Ca1 Cr1 N2 (P4/nmm) was studied in PBE, where its maximum on-site magnetic moment equals 1.34 Bohr magnetons, its net magnetization equals 0.00 T, its Fermi-level spin polarization magnitude equals 0.0 % and its energetic preference for ferromagnetism over the lowest-lying alternative ordering equals -16 meV per magnetic atom.
Within r2SCAN+U, B2 Mn3 O6 (R32) is found to have a maximum on-site magnetic moment of 4.28 Bohr magnetons, a net magnetization of 0.00 T and an energetic preference for ferromagnetism over the lowest-lying alternative ordering of -82 meV per magnetic atom.
ordered MnBr0.5Cl1.5 (P2_1) was studied in r2SCAN+U, where its maximum on-site magnetic moment equals 4.49 Bohr magnetons, its net magnetization equals 0.00 T and its energetic preference for ferromagnetism over the lowest-lying alternative ordering equals -27 meV per magnetic atom.
Cs3Rb4Ba2Ni (C2/m) was studied in r2SCAN, where its maximum on-site magnetic moment equals 0.31 Bohr magnetons, its net magnetization equals 0.00 T, its Fermi-level spin polarization magnitude equals 1 % and its energetic preference for ferromagnetism over the lowest-lying alternative ordering equals 3 meV per magnetic atom.
Al1 Ti1 (Pmma) was studied in r2SCAN, where its maximum on-site magnetic moment equals 0.52 Bohr magnetons and its Fermi-level spin polarization magnitude equals 0.0 %.
Within r2SCAN+rVV10, Na3WCl6 (P21/c) is found to have a maximum on-site magnetic moment of 1.80 Bohr magnetons, a net magnetization of 0.00 T and an energetic preference for ferromagnetism over the lowest-lying alternative ordering of -3 meV per magnetic atom.
Fe1 I4 K1 (P4/nbm) was studied in r2SCAN+rVV10, where its maximum on-site magnetic moment equals 3.70 Bohr magnetons, its net magnetization equals 0.00 T and its energetic preference for ferromagnetism over the lowest-lying alternative ordering equals -31 meV per magnetic atom.
Within r2SCAN+U, orthoferrite EuFeO3 (Pnma) is found to have a maximum on-site magnetic moment of 5.98 Bohr magnetons, a net magnetization of 0.00 T and an energetic preference for ferromagnetism over the lowest-lying alternative ordering of -86 meV per magnetic atom. Experiment gives EuFeO3 (Pnma) a saturation magnetisation of 0.00829 T (orthoferrite (perovskite), 298 K, weak net moment of canted antiferromagnet).
MnVO3(SO4) (P1) was studied in r2SCAN+U+rVV10, where its maximum on-site magnetic moment equals 3.27 Bohr magnetons, its net magnetization equals 0.00 T and its energetic preference for ferromagnetism over the lowest-lying alternative ordering equals -3 meV per magnetic atom.
Within r2SCAN+U+rVV10, F8 Mn1 Sb1 (P-1) (remark: the magnetic order is undecided) is found to have a maximum on-site magnetic moment of 3.15 Bohr magnetons, a net magnetization of 0.36 T and an energetic preference for ferromagnetism over the lowest-lying alternative ordering of 0.0 meV per magnetic atom.
Within r2SCAN, Be2 Cu3 Mn4 Ni3 (P-6m2) is found to have a maximum on-site magnetic moment of 3.90 Bohr magnetons, a net magnetization of 0.00 T, a Fermi-level spin polarization magnitude of 0.0 % and an energetic preference for ferromagnetism over the lowest-lying alternative ordering of -81 meV per magnetic atom.
L10 CoPt (P4/mmm) was studied in PBE, where its maximum on-site magnetic moment equals 1.95 Bohr magnetons, its net magnetization equals 0.99 T, its Fermi-level spin polarization magnitude equals 61 % and its energetic preference for ferromagnetism over the lowest-lying alternative ordering equals 26 meV per magnetic atom. In the lab, CoPt (P4/mmm) shows an ordered moment of 1.7 μB (for Co, on a powder) and a net moment of 1.2 μB/atom.
Within r2SCANh, Ag2 Mn1 S2 (Cc) is found to have a maximum on-site magnetic moment of 4.25 Bohr magnetons, a net magnetization of 0.00 T and an energetic preference for ferromagnetism over the lowest-lying alternative ordering of -60 meV per magnetic atom.
Within r2SCAN, LiNi2O4 (Fd-3m) (remark: the magnetic order is undecided) is found to have a maximum on-site magnetic moment of 0.49 Bohr magnetons, a net magnetization of 0.00 T and a Fermi-level spin polarization magnitude of 0.0 %.
perovskite KVF3 was studied in r2SCAN+U, where its maximum on-site magnetic moment equals 2.26 Bohr magnetons, its net magnetization equals 0.00 T and its energetic preference for ferromagnetism over the lowest-lying alternative ordering equals -36 meV per magnetic atom.
Cs1 Ni1 O6 Sn2 (C2/m) was studied in r2SCAN (remark: the magnetic order is undecided), where its maximum on-site magnetic moment equals 1.63 Bohr magnetons, its net magnetization equals 0.07 T and its energetic preference for ferromagnetism over the lowest-lying alternative ordering equals 0.0 meV per magnetic atom.
Within r2SCAN+rVV10, B7 Co4 Ta7 Te2 (Cm) (remark: the magnetic order is undecided) is found to have a maximum on-site magnetic moment of 0.44 Bohr magnetons.
Within PBE, Fe3 Ni6 S4 Se4 (R3m) is found to have a maximum on-site magnetic moment of 1.83 Bohr magnetons and a net magnetization of 0.18 T.
Ca4 Mn1 O5 (P4/nmm) was studied in r2SCAN+U, where its maximum on-site magnetic moment equals 4.13 Bohr magnetons, its net magnetization equals 0.00 T and its energetic preference for ferromagnetism over the lowest-lying alternative ordering equals -36 meV per magnetic atom.
Mo1 Nb1 O6 Sr2 (I4/m) was studied in HSE06, where its maximum on-site magnetic moment equals 1.52 Bohr magnetons, its net magnetization equals 0.00 T and its energetic preference for ferromagnetism over the lowest-lying alternative ordering equals -98 meV per magnetic atom.
Within r2SCAN, Gd2Ag2Cd (P4/mbm) is found to have a maximum on-site magnetic moment of 7.22 Bohr magnetons, a net magnetization of 1.49 T, a Fermi-level spin polarization magnitude of 0.0 % and an energetic preference for ferromagnetism over the lowest-lying alternative ordering of 23 meV per magnetic atom.
Within r2SCAN+U, Cr2 F6 K1 (P-1) is found to have a maximum on-site magnetic moment of 3.11 Bohr magnetons and a net magnetization of 0.00 T.
Ni1 Ti1 V1 (Cmcm) was studied in r2SCAN, where its maximum on-site magnetic moment equals 0.55 Bohr magnetons, its net magnetization equals 0.31 T, its Fermi-level spin polarization magnitude equals 35 % and its energetic preference for ferromagnetism over the lowest-lying alternative ordering equals 0.0 meV per magnetic atom.
Within r2SCAN, Fe3 O5 Rb1 (P-1) is found to have a maximum on-site magnetic moment of 3.88 Bohr magnetons, a net magnetization of 0.00 T and an energetic preference for ferromagnetism over the lowest-lying alternative ordering of -108 meV per magnetic atom.